crystal & symmetry & experiment & theory & result \\
\hline
Gd4GaSbS9 & Aea2 & a = 13.573, b = 13.896, c = 14.098 Å (293 K, diffraction, on the paper's own axes) & DFT-PBE & unit cell dimension a 13.648 angstrom; lattice parameter b 14.007 angstrom; c 14.331 angstrom \\
half-Heusler MnNiSb & F-43m & a = 5.903 Å (C1b half-Heusler) & DFT-PBEsol & unit cell dimension a 5.817 angstrom \\